Calculated properties

## KNaLi2Se2 (space group P4mm), +2% biaxial strain in the (001) plane
PBE results
cell volume per atom: 23.2 A^3/atom

## PtNa₂O₂ (space group Immm, #71), under uniaxial strain of +0.5% in the [001] direction
PBE results
cell volume per atom: 14.2 A^3/atom
lab value: unstrained PtNa2O2 (Immm): volume 13.71 Å³/atom (diffraction)

## AsTaO₄ (space group Cmmm, #65), at a pressure of 1.5 GPa
PBEsol results
calculated smallest valence-to-conduction band gap at the same k-point: 0.929 eV

## AlGaCdSe₄ (space group I-4, #82)
PBEsol results
calculated electronic band gap: 1.78 eV

## Ge₂Si (space group I-4m2, #119), (110) biaxial strain, ε = +1%
r2SCAN results
cell volume per atom: 22.1 A^3/atom

## ReMo₂ (space group Fmmm, #69)
PBEsol results
cell parameter a: 3.101 angstrom
b-axis lattice constant: 4.407 angstrom
c: 13.22 angstrom
ρ: 13.90 g cm⁻³
average nearest-neighbor distance: 2.687 angstrom
min. Mo–1NN distance: 2.687 angstrom

## ordered CdS₀.₅Se₀.₅ (space group R3m, #160)
PBEsol results
hole effective mass mh* harmonically averaged over directions: 0.189 m_e

## CSi3O8 (space group P3m1)
SevenNet-0 (machine-learned potential) results
cell volume per atom: 15.4 A^3/atom